DFT results

| crystal | symmetry | method | mean atomic volume [A^3/atom] | measured |
|---|---|---|---|---|
| trigonal Te | P3_121 | PET-OMat-S+D3(BJ) (machine-learned potential) | 32.7 | volume = 34.00 Å³/atom (diffraction) |
| monoclinic ordered AlP0.5As0.25Sb0.25 | Pm | PET-OMat-S+D3(BJ) (machine-learned potential) | 22.9 | - |
| orthorhombic ordered In0.8Ga0.2Sb | Imm2 | DFT (LDA) | 32.5 | - |
| rock-salt ITl | - | DFT-PBE | 45.2 | ITl (Pm-3m): volume = 36.99 Å³/atom (diffraction) |
| tetragonal PbSnTe2 | P4/mmm | SevenNet-l3i5 (machine-learned potential) | 34.2 | - |
| orthorhombic GeLi3Pt3Zn | Pmm2 | DFT (LDA) | 13.5 | - |
| orthorhombic Cd2O4Si | Pbam | MACE-MPA-0 (machine-learned potential) | 11.2 | - |
| rhombohedral Co3Ge2S2 | R-3m | DFT-PBEsol | 13.2 | - |
| rhombohedral ordered CdSe0.25Te0.75 | R3m | bond-order (force field) | 32.3 | - |
| orthorhombic ordered Si0.5Ge0.5O2 | C222_1 | DFT-PBEsol | 14.6 | - |
| trigonal BaN2O12Si6Sr2 | P-3 | DFT-r2SCAN | 13.1 | - |
| trigonal ordered HfS0.5Se1.5 | P-3m1 | PBE+D3(BJ) | 23.6 | - |
| NbW3 | Fm-3m | DFT-PBE | 16.5 | - |
| tetragonal InN3Sc2 | P4/mmm | MACE-MPA-0+D3(BJ) (machine-learned potential) | 11.7 | - |
| fluorite CdF2 | Fm-3m | vdW-DF | 14.5 | volume = 13.03 Å³/atom (diffraction) |
| monoclinic CoIrNi2Si4 | Pm | MACE-MPA-0 (machine-learned potential) | 12.7 | - |
| cubic FH3Na4 | Pm-3m | PW91 | 13.6 | - |
| L12 MnPt3 | - | DFT-PBE | 15.2 | volume = 14.80 Å³/atom (diffraction) |
| orthorhombic C8Hf3Nb5 | Amm2 | PET-MAD-S 1.6 (machine-learned potential) | 11.6 | - |
| tetragonal HfO4Si | I4_1md | SevenNet-l3i5 (machine-learned potential) | 10.4 | HfO4Si (I41/amd): volume = 10.73 Å³/atom (diffraction) |
| tetragonal Fe3MnNiPt | P4mm | MACE-MPA-0 (machine-learned potential) | 12.3 | - |
| hexagonal CoSiTi | P-62m | DFT-PBE | 13.0 | - |
| alpha-Al2O3 | R-3c | DFT-PBEsol | 8.6 | volume = 8.47 Å³/atom (diffraction) |
| fluorite-type CoSi2 | Fm-3m | DFT-PBEsol | 12.5 | volume = 12.87 Å³/atom (diffraction) |
| Ag | Im-3m | vdW-DF-cx | 17.1 | Ag (Fm-3m): volume = 17.05 Å³/atom (293 K, diffraction) |
| tetragonal CdO7Si2Sr2 | P-42_1m | SevenNet-l3i5 (machine-learned potential) | 15.4 | - |
| orthorhombic ordered Al0.25Sc0.5In0.125Ga0.125N | Cmmm | DFT-PBEsol | 10.5 | - |
| monoclinic Ge2O6Ti | C2 | rigid-ion Morse (force field) | 17.6 | - |
| hexagonal C2NNb3 | P6_322 | DFT-PBEsol | 10.8 | - |
| trigonal ordered Al0.75Ga0.25As0.5Sb0.5 | P3m1 | PET-MAD-S 1.6 (machine-learned potential) | 26.1 | - |
| trigonal Ba3NbO9SrTa | P3m1 | DFT-PBEsol | 15.5 | - |
| rhombohedral BiSbTe3 | R3m | PBE+D3(BJ) | 32.5 | - |